Al7P4Sb2As [P1]
functional: r2SCAN
volume: 23.1 Å³ per atom

orthorhombic ReMoS4 [Amm2]
functional: rVV10
volume: 18.6 Å³ per atom

orthorhombic MnCo [Pmma], +0.5% biaxial strain in the (001) plane
functional: HSE06
volume: 9.9 Å³ per atom

monoclinic AlBN2 [Cm], at 3 GPa
functional: LDA
volume: 8.7 Å³ per atom

tetragonal Ca2TeO [P4/mmm]
functional: MS1
volume: 25.3 Å³ per atom

tetragonal AuPd2In [P4/mmm]
functional: r2SCAN
volume: 16.7 Å³ per atom

rhombohedral CaAgAl4Ge2 [R-3m]
functional: PBEsol
volume: 20.1 Å³ per atom

monoclinic Cs3NaAu2AsP [Pm]
functional: PBEsol
remark: doubtful: it relaxed to a cell whose proportions differ from the given one's by over 8%
volume: 35.8 Å³ per atom

beta-cristobalite SiO2 [I-42d]
functional: MS-B86bl
volume: 15.8 Å³ per atom
experiment: SiO2 (P3121): volume 12.56 Å³/atom (diffraction)

rhombohedral YWN3 [R3c], at 2.5 GPa
functional: TM
volume: 12.0 Å³ per atom

AuGaTe2 [I-42d], +3.6% uniaxial strain along [110]
functional: PBEsol
volume: 29.8 Å³ per atom

triclinic TlPS2Se2 [P1]
functional: PBEsol
volume: 26.2 Å³ per atom

orthorhombic NH4At [Imm2]
functional: r2SCAN+D3(BJ)
volume: 16.6 Å³ per atom

cubic Tl3TaTe4 [I-43m]
functional: r2SCAN
volume: 37.1 Å³ per atom

ZrPt8 [I4/mmm]
functional: GFN1-xTB (tight binding)
volume: 18.0 Å³ per atom

stannite Cu2CdSnSe4 [I-42m]
functional: LDA
volume: 23.2 Å³ per atom
experiment: volume 24.26 Å³/atom (diffraction)

cubic ZrCu2Ga [Fm-3m], -1.5% uniaxial strain along [111]
functional: SCAN+rVV10
volume: 14.4 Å³ per atom

orthorhombic CaMgLa2 [Pmm2]
functional: HSE06
volume: 35.4 Å³ per atom

orthorhombic HfTiZr6 [Cmmm]
functional: r2SCAN
volume: 22.2 Å³ per atom

tetragonal CaPtGaAl2 [I4mm]
functional: PBEsol
volume: 18.9 Å³ per atom

cubic BaSrScSbO6 [F-43m]
functional: r2SCAN+D3(BJ)
volume: 13.4 Å³ per atom

dolomite-type SrMgC2O6, +1% biaxial strain in the (0001) plane
functional: r2SCAN+D3(BJ)
volume: 11.4 Å³ per atom

rhombohedral B5Bi2As2Sb [R3m], -1% biaxial strain in the (0001) plane
functional: r2SCAN+SOC
volume: 17.0 Å³ per atom

monoclinic Cu3YAl2O6 [C2/m]
functional: r2SCAN
volume: 11.5 Å³ per atom